First-principles data

Crystal, Symmetry, Method, Average volume per atom [Å3/atom], experiment
LuNi4Au, #216, LDA, 12.8, -
HfGeSe, P4/nmm, PET-OMAD-S (machine-learned potential), 18.3, volume = 18.61 Å³/atom (diffraction)